{"formula": "LiCu2P2", "sg": "I4/mmm", "xc": "DFT-PBE", "volume [Å³/atom]": 14, "measured": "volume = 14.43 Å³/atom (diffraction)"}
{"formula": "Sn2AsSe", "sg": "R-3m, no. 166", "xc": "DFT-r2SCAN", "volume [Å³/atom]": 25}
{"formula": "CsKSn2O3", "sg": "Cm", "xc": "DFT-r2SCAN", "volume [Å³/atom]": 24}
{"formula": "phosphoryl nitride", "sg": "Pna21, no. 33", "xc": "DFT-r2SCAN", "volume [Å³/atom]": 12}
{"formula": "Y2Rh3PdPb2", "sg": "P-4m2, no. 115", "xc": "DFT-r2SCAN", "volume [Å³/atom]": 19}
{"formula": "Ac2CdSe4", "sg": "Fd-3m, no. 227", "xc": "r2SCAN+rVV10", "volume [Å³/atom]": 34}
{"formula": "NaPb2Sn", "sg": "P4/mmm, no. 123", "xc": "r2SCAN+rVV10", "volume [Å³/atom]": 28}
{"formula": "lithium triniobate", "sg": "P31m, no. 157", "xc": "DFT-HSE06", "volume [Å³/atom]": 11, "measured": "LiNb3O8 (P21/c): volume = 11.40 Å³/atom (diffraction)"}
{"formula": "YNiSb", "sg": "F-43m", "xc": "r2SCAN+rVV10", "volume [Å³/atom]": 21, "measured": "volume = 20.96 Å³/atom (diffraction)"}
{"formula": "Pb4MgIn2O8", "sg": "P-1, no. 2", "xc": "DFT-r2SCAN", "volume [Å³/atom]": 16}
{"formula": "RbYSe4", "sg": "P4/nbm, no. 125", "xc": "r2SCAN+rVV10", "volume [Å³/atom]": 28}
{"formula": "Cs2OsO4", "sg": "Pnma, no. 62", "xc": "DFT-r2SCAN", "volume [Å³/atom]": 23}